- ordered TiS1.5Se0.5 in #6: optB88-vdW (remark: doubtful: it includes the strain energy of another functional's geometry) formation energy per atom -1.4 eV atom⁻¹
- Cs3KAu4 in Pm-3m, on the lattice of Cs3RbAu4: r²SCAN-L calculated electronic band gap 1.8 eV
- SnCSi6 in #8: HSE calculated electronic band gap 0.0 eV
- Ta5Ni in #2: GGA-PBEsol volume per atom 17 Å^3/atom
- Zn4SSe2Te in P4/mmm: SevenNet-l3i5 (machine-learned potential) volume per atom 20 Å^3/atom
- PdNi2Sn4 in #166: GGA-PBEsol (remark: without LO-TO splitting) highest optical phonon frequency at Γ 218 1/cm
- CO2 in #136, at 2 GPa: PBEsol+D3(BJ) (remark: without LO-TO splitting) highest optical phonon frequency at Γ 2341 1/cm [experiment: CO2 (alpha-CO2 (cubic), Pa-3): highest zone-centre phonon 2344 cm⁻¹ (film, 65 K, infrared transmission spectroscopy)]
- TaPt3 in P4/mmm: PET-MAD-S 1.6 (machine-learned potential) single-crystal elastic constant C44 86.94 GPa, Poisson's ratio from the Hill-averaged bulk and shear moduli 0.329, isotropic aggregate VP 4.120 km s⁻¹, shear sound speed (polycrystalline) 2.078 km s⁻¹, θD from elastic constants 276.6 K
- PbFCl-type SrFBr: vdW-DF-C09 volume per atom 21 Å^3/atom
- BeCd3HgTe5 in #1: PET-OMat-S (machine-learned potential) shear sound speed (polycrystalline) 1.669 km s⁻¹, θD from elastic constants 173.0 K
- Fe6AlGe in #123: HSE lowest optical-branch frequency at the BZ center (negative for an imaginary mode) 123.2 1/cm
- TiMoVCrC2 in #99: PBEsol+DMFT maximum long-time d-shell magnetic moment in the paramagnetic phase 0.184 μB, largest instantaneous d-electron local moment 1.921 μB, mass enhancement m*/m 1.186